formula  space group  functional  volume [Å³/atom]  measured
NaLi₂Rh₃S₆  R-3  DFT (PBEsol)  16.2  -
FeRhCu₂  I-4m2  MACE-MPA-0 (machine-learned potential)  12.7  -
W3NbMo2Pt2  I212121  PET-OMAD-S (machine-learned potential)  15.5  -
Ba₃Mg₂  P4/mmm  r2SCAN meta-GGA  47.0  -
BaAu₂  I4₁/amd  r2SCAN meta-GGA  29.1  BaAu2 (P6/mmm): volume 27.44 Å³/atom (diffraction)
CuCoAl  P-62m  r2SCAN meta-GGA  12.0  -
Ti₄CuZn  P4/mmm  DFT (PBEsol)  15.3  -
Pd₄Au  Immm  DFT (PBEsol)  15.0  -
Sr4Ir2CoPt  Pm  DFT (PBEsol)  31.2  -
Rb2VCl4Br2  I4/mmm  MACE-MPA-0 (machine-learned potential)  31.4  -
Mn₂ZrSe₄  P-1  PET-OMat-S (machine-learned potential)  22.1  -
Ag2Au2Sn  Cm  r2SCAN meta-GGA  18.6  -
Ba₃Mg₃CdAu₄  Cm  DFT (PBEsol)  26.2  -
La6SbBi2As3  C2  PET-OMAD-S (machine-learned potential)  32.0  -
ScInAlN3  C2/c  DFT (PBEsol)  10.8  -
W₇Co₆  R-3m  r2SCAN meta-GGA  13.0  -
Mg₂Ge₂P₃Sb  C2  DFT (PBEsol)  23.9  -
In₂MnZr₂Se₆  C2/m  r2SCAN meta-GGA  27.0  -
Te5S  P1  PET-OMAD-S+D3(BJ) (machine-learned potential)  27.7  -
Na₉Ta₂VTe₁₂  P3m1  r2SCAN+D3(BJ)-ATM  31.0  -
ScCl₂Br  C2/m  r2SCAN+D3(BJ)  27.3  -
Sr₂SiO₄  Fddd  mBEEF  15.4  -
ZrFeSb  P6₃mc  DFT (PBEsol)  17.8  -
Pt₇Ag₆  R-3m  PET-OMat-S (machine-learned potential)  17.5  -